At the DFT (PBE) level, α-ytterbium(II) hydride shows a cell volume per atom of 11 A^3/atom. In experiments on it, the volume is 11.78 Å³/atom (diffraction). At the the RPA on formation and cohesion (on PBEsol's orbitals) level, full-Heusler Ni$_2$NbGa shows a ΔE$_f$^RPA of -0.35 eV/atom. At the r2SCAN+rVV10 level, CaFeO2Br [C2/m] shows a cell volume per atom of 17 A^3/atom. According to r2SCAN meta-GGA, KTl$_2$InF$_6$ [P2$_1$/c, no. 14] has a ρ$_{calc}$ of 6.00 g/cm³, an E$_{hull}$ (compound itself excluded from the hull) of -8 meV atom⁻¹ and an E$_{coh}$ per atom of 3.81 eV/atom. According to r2SCAN+U, perovskite FeTiO3 [Pnma] has a largest atom-resolved magnetic moment of 3.45 μB, a μ$_{0M}$ of 0.00 T and a ferromagnetic stabilization energy relative to the lowest competing magnetic order of -17 meV per magnetic atom. As measured, FeTiO3 (R-3) has an ordered moment of 4 μB (for Fe, approximate, neutron diffraction). At the DFT (PBE) level, Na$_2$CdZnSb$_2$ [Pmn2$_1$, no. 31] shows a net magnetic moment μ of 0.0 Bohr magnetons per atom. According to r2SCAN meta-GGA, MnFeB [C2/m] has a ρ$_{calc}$ of 7.14 g/cm³, an E$_{hull}$ (compound itself excluded from the hull) of 87 meV atom⁻¹, an E$_{coh}$ per atom of 4.92 eV/atom and a total DOS at the Fermi energy of 0.39 per eV per atom. According to r2SCAN+U, lithium ferrophosphate (LiFePO$_4$) [Cmcm, no. 63] has a ρ$_{calc}$ of 3.70 g/cm³ and an E$_{hull}$ (compound itself excluded from the hull) of 12 meV atom⁻¹. As measured, LiFePO4 (triphylite, Pnma) has a density of 3.6 g/cm³.